DFT results

zinc-blende BP [F-43m], -1.5% uniaxial strain along [110], other dimensions held by WC → computed smallest valence-to-conduction band gap at the same k-point 3.193 eV; vs experimental value: BP (F-43m): smallest direct gap 4.25 eV (film, photo- and electroreflectance)
wurtzite ZnS [P63mc], at 16 GPa by PBEsol → computed smallest valence-to-conduction band gap at the same k-point 2.791 eV; vs experimental value: ZnS (2H, P63mc) at ambient pressure: band gap 3.91 eV (2 K, gap at Gamma)
zincblende zinc monoxide, (001)-plane biaxial strain: -2% by PBE0@PBE → computed smallest valence-to-conduction band gap at the same k-point 3.156 eV; vs experimental value: unstrained ZnO (zinc blende, F-43m): band gap 3.27 eV
wurtzite AlN [P63mc], +2% biaxial strain in the (0001) plane, other dimensions held by GW (G0W0@PBEsol) → computed smallest valence-to-conduction band gap at the same k-point 5.328 eV; vs experimental value: unstrained AlN (adamantine, P63mc): band gap 6.2 eV (300 K)
Ca2ZnP2 [I4/mmm] by r2SCAN → computed smallest valence-to-conduction band gap at the same k-point 1.486 eV
stishovite (SiO2) [P42/mnm], +2% uniaxial strain along [100] by B3LYP → computed smallest valence-to-conduction band gap at the same k-point 7.867 eV; vs experimental value: unstrained SiO2 (P42/mnm): optical gap 8.75 eV (single crystal, 290 K, optical absorption threshold)
antifluorite Li2Te [Fm-3m], +1.2% uniaxial strain along [111] by LDA → computed smallest valence-to-conduction band gap at the same k-point 3.039 eV
K2PtCl6-type rubidium hexachlorotitanate(IV) by GW (G0W0@PBE) → computed smallest valence-to-conduction band gap at the same k-point 4.814 eV
2H-SiC [P63mc] by HSE03 → computed smallest valence-to-conduction band gap at the same k-point 4.828 eV; vs experimental value: SiC (3C, F-43m): smallest direct gap 5.8 eV (X5v-X1c critical point transition, assigned with band calculation, reflectivity)
B3 aluminium arsenide, uniaxially strained by -1% along [001] by PBE+D3(BJ) → computed smallest valence-to-conduction band gap at the same k-point 1.993 eV; vs experimental value: unstrained AlAs (zincblende, F-43m): smallest direct gap 2.95 eV (300 K)
antifluorite Rb2Te [Fm-3m] by GW (G0W0@PBE) → computed smallest valence-to-conduction band gap at the same k-point 3.631 eV
ZrO2 [P42/nmc], at 5 GPa by HSEsol → computed smallest valence-to-conduction band gap at the same k-point 5.809 eV; vs experimental value: ZrO2 (tetragonal, P42/nmc): smallest direct gap 5.87 eV (film, nanostructure, 5 nm layers in Al2O3 nanolaminate, Al2O3 absorption subtracted, optical transmission and reflection)
cubic cadmium(II) telluride, (001)-plane biaxial strain: +0.5% by PBE → computed smallest valence-to-conduction band gap at the same k-point 0.550 eV; vs experimental value: unstrained CdTe (cubic, F-43m): band gap 1.45 eV
Sc2GaN3 [Immm] by PBEsol → computed smallest valence-to-conduction band gap at the same k-point 1.665 eV
BN (boron nitride) [P-6m2] by TASK → computed smallest valence-to-conduction band gap at the same k-point 6.046 eV; vs experimental value: BN (hexagonal layered, P63/mmc): smallest direct gap 6.36 eV (film, 300 K, photocurrent excitation spectroscopy)
KF [Fm-3m], -1.5% biaxial strain in the (001) plane by PBE0@PBE → computed smallest valence-to-conduction band gap at the same k-point 9.283 eV; vs experimental value: unstrained KF (Fm-3m): band gap 10.8 eV
Zn2STe [P3m1], (0001)-plane biaxial strain: +2% by PBE → computed smallest valence-to-conduction band gap at the same k-point 0.309 eV
Al4P3As [P-4m2] by HSE06@PBE → computed smallest valence-to-conduction band gap at the same k-point 2.196 eV
rock-salt CaTe [Fm-3m] by HSE06 → computed smallest valence-to-conduction band gap at the same k-point 3.541 eV
rock-salt BaSe [Fm-3m], -1.5% uniaxial strain along [110], other dimensions held by vdW-DF-C09 → computed smallest valence-to-conduction band gap at the same k-point 2.356 eV; vs experimental value: unstrained BaSe (NaCl type, Fm-3m): smallest direct gap 3.66 eV (single crystal, 2 K, direct gap at X point)
SnSi3 [R3m] by HSE06@PBE → computed smallest valence-to-conduction band gap at the same k-point 0.905 eV
Li2O [Fm-3m], +2% biaxial strain in the (001) plane by PBEsol → computed smallest valence-to-conduction band gap at the same k-point 5.045 eV
rutile tin(IV) oxide [P4_2/mnm], (001)-plane biaxial strain: -3%, cell clamped out of plane by PBE0 → computed smallest valence-to-conduction band gap at the same k-point 4.180 eV; vs experimental value: unstrained SnO2 (P42/mnm): band gap 3.6 eV (0 K)
B1 barium monosulfide, (111)-plane biaxial strain: -1.5% by GW (G0W0@PBE) → computed smallest valence-to-conduction band gap at the same k-point 3.516 eV; vs experimental value: unstrained BaS (NaCl structure, Fm-3m): smallest direct gap 3.94 eV (2 K, at X)
GaAl2NP2 [P3m1] by HSE06@PBE → computed smallest valence-to-conduction band gap at the same k-point 0.840 eV
LiBGeO4 [I-4], +0.8% biaxial strain in the (001) plane by HSE06@PBE → computed smallest valence-to-conduction band gap at the same k-point 6.868 eV
YSeH [P-6m2], +2.4% uniaxial strain along [11-20], other dimensions held by GW (G0W0@PBE) → computed smallest valence-to-conduction band gap at the same k-point 2.849 eV
rocksalt strontium monotelluride, (111)-plane biaxial strain: +1.2% by GLLB-SC → computed smallest valence-to-conduction band gap at the same k-point 3.984 eV; vs experimental value: unstrained SrTe (Fm-3m): smallest direct gap 3.6 eV (optical spectroscopy)
marcasite-type iron diselenide [Pnnm], under 6 GPa pressure by PBE → computed smallest valence-to-conduction band gap at the same k-point 1.037 eV
GaAlO3 [R3m], (0001)-plane biaxial strain: +1% by HSE06@PBE → computed smallest valence-to-conduction band gap at the same k-point 3.622 eV; vs experimental value: GaAlO3 (alloy, R-3c): band gap 6.45 eV (film, XPS energy-loss onset)
orthorhombic silicon(IV) sulfide [Ibam], (100)-plane biaxial strain: +2.4% by HSE06@PBE → computed smallest valence-to-conduction band gap at the same k-point 4.230 eV
zinc-blende CdS [F-43m] by PBE0 → computed smallest valence-to-conduction band gap at the same k-point 2.856 eV; vs experimental value: band gap 2.33 eV (hawleyite, direct)